Calculated properties

GLLB-SC predicts that silver aluminum sulfide [R-3m, rhombohedral] (-3.6% [1-100] uniaxial strain) has a theoretical E_g^dir of 3.035 eV. Measurements on unstrained AgAlS2 (chalcopyrite, I-42d) find a band gap of 3.13 eV.

TPSS gives Li2SnO3 [Cmmm] a theoretical E_g^dir of 2.726 eV.

BEEF-vdW predicts that MgZn2O3 [P3m1, trigonal] (under biaxial strain of +2% in the (0001) plane) has a theoretical E_g^dir of 1.348 eV. In the lab, MgZn2O3 (alloy, P63mc) shows a band gap of 3.99 eV (film, optical transmission).

revPBE0 predicts that RbKCl2 [Fm-3m, cubic] has a theoretical E_g^dir of 7.019 eV.

LDA predicts that BeZnTe2 [P-4m2] (+1.5% uniaxial strain along [001]) has a theoretical E_g^dir of 1.927 eV.

r2SCANh gives Ga5P2As2Sb [R3m, rhombohedral] a theoretical E_g^dir of 0.661 eV.

TPSSh gives KRbTl2O2 [Cm, monoclinic] (under biaxial strain of -2.4% in the (010) plane) a theoretical E_g^dir of 2.418 eV.

LDA predicts that TiRhAs [F-43m, cubic] has a theoretical E_g^dir of 1.833 eV.

DD-RSH-CAM gives gallium(III) selenide [I4_1md, tetragonal] (+2.4% (001) biaxial strain, out-of-plane dimension fixed) a theoretical E_g^dir of 3.237 eV. In the lab, unstrained Ga2Se3 (α, sphalerite, F-43m) shows a smallest direct gap of 2.1 eV.

r2SCAN predicts that Mg3ZnO4 [C2/m] (+1.6% biaxial strain in the (010) plane) has a theoretical E_g^dir of 4.249 eV.

EV93 gives Cd4MgSe2Te3 [R3m, rhombohedral] a theoretical E_g^dir of 0.921 eV.

r2SCAN+D3(BJ)-ATM gives In2GaAl2Sb5 [R3m] (at 1 GPa) a theoretical E_g^dir of 0.307 eV.

HSE06 gives Ca3AsF3 [P2_1/m, monoclinic] a theoretical E_g^dir of 1.480 eV.

GW (G0W0@r2SCAN) gives Al2NP [Pmn2_1, orthorhombic] a theoretical E_g^dir of 1.516 eV.

HSE06 gives LaAlTe2 [Pm, monoclinic] (-2.4% [001] uniaxial strain) a theoretical E_g^dir of 0.856 eV, a strain energy E_s of 5.241 meV/atom and a σ (uniaxial, tension positive) of -2.466 GPa.

DD-RSH-CAM predicts that 2H-SnS2 [P-3m1] has a theoretical E_g^dir of 2.989 eV. Measurements on it find a smallest direct gap of 2.88 eV (CdI2 type (C6), direct transition, optical absorption).

ωB97X predicts that ZnInAsSe [R3m, rhombohedral] (under biaxial strain of +0.5% in the (0001) plane) (remark: doubtful: the run may have ended in a false, metastable or unconverged electronic or spin state) has a theoretical E_g^dir of 5.075 eV.

HSE06 gives Li2AgF3 [Immm, orthorhombic] a theoretical E_g^dir of 4.542 eV.

HSE06 gives Cu2CdSnS2Te2 [Fmm2, orthorhombic] a theoretical E_g^dir of 0.535 eV.

DSH gives ScGaZnO4 [R3m, rhombohedral] (lattice fixed to that of InGaZnO4) a theoretical E_g^dir of 5.378 eV.

SCAN0 gives In2Al2SbAs3 [P-4m2, tetragonal] (+1.5% [001] uniaxial strain) a theoretical E_g^dir of 1.817 eV.

LDA predicts that ScAlN2 [I41/amd] (-1.5% biaxial strain in the (110) plane) has a theoretical E_g^dir of 0.763 eV.

HSE06 predicts that CaMg3Se4 [Cm, monoclinic] (-3.6% [010] uniaxial strain) has a theoretical E_g^dir of 3.506 eV.

HISS gives RbAu3Si [R3m, rhombohedral] (under biaxial strain of +1% in the (11-20) plane) a theoretical E_g^dir of 0.265 eV, a strain energy E_s of 1.363 meV/atom and a mean biaxial stress (tension positive) of 0.931 GPa.